Ga₂Ni₅Pt (I4/mmm), Pb incorporated on the Ga sublattice, 1 out of 8
functional: TASK
mean density of states in a window of roughly ±0.4 eV centred on EF: 0.683 states/eV per atom
spin polarization near the Fermi level: -57.89 %
net magnetic moment of the simulation cell (spin only): 7.116 μB
largest local magnetic moment (spin contribution): 0.449 μB

Zn₃HgS₂Se₂ (Pmm2)
functional: hybrid DFT (HSE06)
average electron effective mass: 0.14 m_e

CuPt₃ (R3̄m), (112̄0) facet, 8.2 Å thick layer
functional: r²SCAN+SOC
workfunction: 5.12 eV

RhPtCa₂Si₂ (P2₁/m)
functional: TM
mean density of states in a window of roughly ±0.4 eV centred on EF: 0.553 states/eV per atom

SnPtMg₂ (P6₃/mmc), (0001) facet, 12.6 Å thick layer
functional: DFT (r2SCAN)
remark: doubtful
workfunction: 2.61 eV

Pd₅Se₂ (C2/c), (001) facet, 10.9 Å thick layer
functional: DFT (r2SCAN)
workfunction: 5.04 eV

Ga₄AuPd₃Sr₂ (P4̄m2), neutral missing Sr atom, 30-site supercell
functional: DFT (r2SCAN)
avg. 1NN radial relaxation around the defect (+ outward, − inward): -0.041 Å
largest displacement of a host atom: 0.162 Å

SnGe₄C (I4̄m2), (100) facet, 5.7-Å-thick slab passivated with hydrogen
functional: DFT-PBEsol
mean density of states in a window of roughly ±0.2 eV centred on EF: 0.064 states/eV per atom
E_surf with the bulk solid and H₂ molecules as reference states: -0.124 J/m²

AlGaBa (P3m1)
functional: N12
mean density of states in a window of roughly ±0.4 eV centred on EF: 0.722 states/eV per atom

silica (SiO₂) (P6₃22)
functional: rigid-ion Morse (force field)
remark: doubtful
V/N: 17.0 A^3/atom
experiment: SiO2 (P3121): volume = 12.58 Å³/atom (diffraction)

lanthanum antimonide (LaSb) (P4/mmm), (110) facet, 14.6 Å thick layer
functional: DFT-PBEsol
remark: doubtful
workfunction: 3.55 eV

ordered Mg₀.₅Cd₀.₅Te (Cm)
functional: PET-OMAD-S+D3(BJ) (machine-learned potential)
V/N: 32.5 A^3/atom

MgSnF6 (R-3), (11-20) surface, 8.0 Å film
functional: hybrid DFT (HSE06)
theoretical direct band gap: 7.152 eV

ilmenite-type zinc metasilicate, Ge incorporated on the Si sublattice, 1 out of 8
functional: DFT-PBEsol
ΔE_sub: 3.13 eV

AlZnIr₂ (Fm3̄m)
functional: hybrid DFT (HSE06)
remark: doubtful: it includes the strain energy of another functional's geometry
formation energy: -0.77 eV atom⁻¹

WCr4Ga (F-43m), Mo substituting for Cr, 1 in 16
functional: hybrid DFT (HSE06)
ΔE_sub: -0.43 eV

Al₆PAs₅ (C222), Te incorporated on the As sublattice (site 1 of 3), 1 out of 10
functional: PET-OMat-S (machine-learned potential)
ΔE_sub: 0.72 eV

RbKZn2P2 (P-3m1)
functional: HSE12
average electron effective mass: 0.21 m_e

ordered BaS₀.₂₅Se₀.₇₅ (R3̄m), (112̄0) facet, 9.2 Å thick layer
functional: DFT (LDA)
VBM depth below vacuum: 3.87 eV

BeLi₂Ge (Imm2)
functional: OFR2
V/N: 12.1 A^3/atom

TiSiC₂ (Pmc2₁), (010) facet, 11.9 Å thick layer
functional: DFT (r2SCAN)
theoretical band gap Eg: 0.36 eV

MoVS3Se (Pmm2)
functional: r²SCAN+D3(BJ)
cell length a: 3.201 Å
b-axis length: 12.19 Å
c-axis lattice parameter: 5.555 Å

AlGa₄N₂As₃ (R3m), (112̄0) facet, 5.5 Å thick layer
functional: DFT (r2SCAN)
VBM depth below vacuum: 5.27 eV

CdZn3Te4 (R3m), Al substituting for Cd, 1 in 4
functional: hybrid DFT (HSE06)
theoretical largest Eg near the Fermi energy: 1.818 eV
theoretical E_gap (HOMO-LUMO): 0.000 eV

Ba₂HgSbBi (Cmc2₁)
functional: hybrid DFT (HSE06)
theoretical direct band gap: 0.257 eV

Sr₂GeTe₄ (Ama2), Sb incorporated on the Te sublattice (site 3 of 3), 1 out of 16
functional: r²SCAN+SOC
remark: doubtful: it includes the strain energy of another functional's geometry
ΔE_sub: 1.78 eV

CuAu-ordered copper indium sulfide, Ir incorporated on the In sublattice, 1 out of 8
functional: DFT (r2SCAN)
cell length a: 3.902 Å
c-axis lattice parameter: 5.467 Å
average bond length at the dopant site (4 nearest neighbors): 2.318 Å
volume change per atom: -1.902 %

Mg4NiCu2 (R-3m), (0001) surface, 7.0 Å film
functional: hybrid DFT (HSE06)
mean density of states in a window of roughly ±0.2 eV centred on EF: 0.500 states/eV per atom

In₄CoPd (P4/mmm)
functional: DFT (LDA)
V/N: 19.6 A^3/atom

Mo₂W₃Nb (P4/mmm), (110) facet, 8.9 Å thick layer
functional: SG4
workfunction: 4.61 eV

AlIn₅As₃Sb₃ (P3m1), neutral In-on-Sb antisite (site 2 of 3), 36-site supercell
functional: vdW-DF2
remark: doubtful
net magnetic moment of the simulation cell (spin only): 0.432 μB
largest local magnetic moment (spin contribution): 0.055 μB

InGa3AlAs3Sb2 (Cm)
functional: hybrid DFT (HSE06)
remark: doubtful: it includes the strain energy of another functional's geometry
mixing enthalpy with respect to R3m Ga₄AlAs₃Sb₂ and R3m In₄AlAs₃Sb₂: 9.356 meV per atom